DFT results

Crystal & Symmetry & System & Theory & Remark & Result & expt. \\
\hline
rhombohedral CdSnPSb & R3m, #160 & - & RPBE & doubtful: it includes the strain energy of another functional's geometry & energy of formation -0.03 eV per atom & - \\
orthorhombic ordered Sn0.5Ge0.5O2 & Pmn2_1, #31 & - & GGA-PBEsol & - & longest distance from Ge to its first shell of neighbours 1.962 Å & - \\
rhombohedral PbCdS2 & R3m, #160 & - & GGA-PBE & - & density 5.208 g/cm³; mean distance to the nearest neighbour 2.665 Å; lattice constant a 4.253 Å; lattice constant c 46.86 Å; mean distance from the S site to its first shell of neighbours 2.703 Å & - \\
hexagonal Mn6IrPt & P-6m2, #187 & - & r²SCAN & doubtful: it includes the strain energy of another functional's geometry & energy of formation 0.18 eV per atom & - \\
Ni4AgCuBi2 & Pm & - & GGA-PBEsol & - & energy of formation 0.17 eV per atom & - \\
orthorhombic GeSiCSn & Pmm2, #25 & at 15 gigapascals & GGA-PBEsol & - & longest distance from C to its first shell of neighbours 1.833 Å; change in volume -12.15 % & - \\
CdZnSSe & P3m1 & - & GGA-PBE & - & lowest optical phonon at the zone centre (negative if imaginary) 29.59 cm⁻¹ & - \\
tetragonal Ca2H2ClBr & P4mm, #99 & -2% isotropic strain within the (001) plane & r2SCAN+D3(BJ) & - & volume 17.6 Å³ per atom & - \\
trigonal Na2PtSi2 & P-3m1, #164 & - & PET-MAD-S 1.6 (machine-learned potential) & - & lowest optical phonon at the zone centre (negative if imaginary) 52.51 cm⁻¹ & - \\
hexagonal W6CdSnSe6 & P-6, #174 & - & LDA & doubtful: it includes the strain energy of another functional's geometry & energy of formation -0.12 eV per atom & - \\
CoPd & R-3m & at 3 GPa & GGA-PBEsol & - & density of states within about 0.2 eV of the Fermi level 1.075 states/eV per atom; mean Fermi velocity 3.600 10⁵ m/s; spin polarisation near the Fermi level -73.60 %; largest spin moment on one atom 1.871 μB & Co0.5Pd0.5 (alloy, Fm-3m) at ambient pressure: ordered moment = 1.97 μB (for Co, magnetic diffuse neutron scattering) \\
rhombohedral HfNbCSi & R3m, #160 & - & GGA-PBE & - & volume 14.9 Å³ per atom & - \\